First-principles data

According to DFT (r2SCAN), the (110) face of In2RhIr (space group Fm-3m, no. 225) (9.1 Å thin film) has an average nearest-neighbor distance of 2.727 Å, a distance between the top and bottom atomic planes of the slab of 7.189 Å and a minimum interatomic distance of 2.676 Å. At the PET-OMat-S (machine-learned potential) level, a neutral Sr-on-Ba antisite in Li2BaSrSb2 (space group P-3m1) (24-atom cell, from the pure elements) shows a ΔEf of 0.10 eV. According to DFT (PBEsol), ordered PbS0.875Se0.125 (space group Cmmm, no. 65) has an a of 8.386 Å, a unit-cell parameter b of 23.71 Å and a c-axis length of 4.191 Å. At the DFT (r2SCAN) level, a neutral Pt-on-Rh antisite in Ca6RhPt (space group P-31c) (32-atom cell, from the pure elements) shows a ΔEf of -1.32 eV. According to DFT (PBEsol), AlNi4Fe (space group C2/m, no. 12) has a frequency of the lowest Γ-point optical mode (negative values denote imaginary frequencies) of 129.6 1/cm. According to OFR2, phosphorus-site tellurium in Pd4LaP2 (space group P42/mnm, no. 136) (1 out of 8) has an average DOS within approximately ±0.4 eV of the Fermi level of 0.630 states/eV per atom. At the PET-OMat-S (machine-learned potential) level, Al4NiCe (space group Cmcm, no. 63) shows an average volume per atom of 17.7 Å³/atom. Measurements on it find a volume of 18.17 Å³/atom (diffraction). According to hybrid DFT (HSE06), PbMgSSe (space group C2/m, no. 12) has an average volume per atom of 23.3 Å³/atom. At the DFT (r2SCAN) level, the (11-20) face of GaBN2 (space group P3m1, no. 156) (8.6 Å thin film) shows a surface formation energy of 0.58 J/m^2. According to DFT (PBEsol), cobalt-site manganese in CoFe3Nb2 (space group R-3m, no. 166) (1 out of 4) has an average DOS within approximately ±0.4 eV of the Fermi level of 1.337 states/eV per atom, a spin polarization ratio near the Fermi energy of -0.96 %, a total spin magnetic moment of the cell of 9.214 μ_B and a largest on-site spin moment of 0.981 μ_B. At the EAM (force field) level, Cu2AgMg (space group I-4m2, no. 119) (remark: without LO-TO splitting) shows a highest-frequency Γ mode without LO–TO splitting of 324 1/cm. At the DFT (r2SCAN) level, the (10-10) face of Bi2In6Co (space group P-62m, no. 189) (20.7 Å thin film) (remark: doubtful: the cells may differ in a second way, such as a distortion that only some of them made, so their differences needn't come from the stated change) shows a surface formation energy of 0.29 J/m^2.